Simulation summary

Within EAM (force field), Fe2Pd3Pt3 (Fmmm) (remark: not the ground state) is found to have a cell volume per atom of 13.8 A^3/atom.
TiIr5 (Cmmm, no. 65) was studied in PBEsol, where its cell volume per atom equals 14.1 A^3/atom.
Within r²SCAN, BaCu4P2 (R-3m, no. 166) is found to have a cell volume per atom of 16.6 A^3/atom.
LiLuS2 (R-3m, no. 166) was studied in r²SCAN+rVV10, where its cell volume per atom equals 19.1 A^3/atom.
AlIn4P2Sb3 (Cm, no. 8) was studied in r²SCAN, where its cell volume per atom equals 29.8 A^3/atom.
Within PBEsol, Mn4PSb2As (Pm, no. 6) is found to have a cell volume per atom of 15.1 A^3/atom.
Ca2MgTeS2 (Immm) was studied in r²SCAN, where its cell volume per atom equals 24.2 A^3/atom.
Within MACE-MPA-0 (machine-learned potential), Zr3In (P63/mmc, no. 194) is found to have a cell volume per atom of 22.5 A^3/atom. In experiments on Zr3In (Pm-3m), the volume is 22.18 Å³/atom (diffraction).
Within PET-MAD-S 1.6 (machine-learned potential), TiTa4W5 (P4/mmm) is found to have a cell volume per atom of 16.7 A^3/atom.
Hf4SnS10 (C2/m, no. 12) was studied in rev-vdW-DF2, where its cell volume per atom equals 22.3 A^3/atom.
Ca2PdPtAu2Al4 (Amm2, no. 38) was studied in r²SCAN, where its cell volume per atom equals 19.6 A^3/atom.
NdScGe (I4/mmm, no. 139) was studied in r²SCAN, where its cell volume per atom equals 24.9 A^3/atom.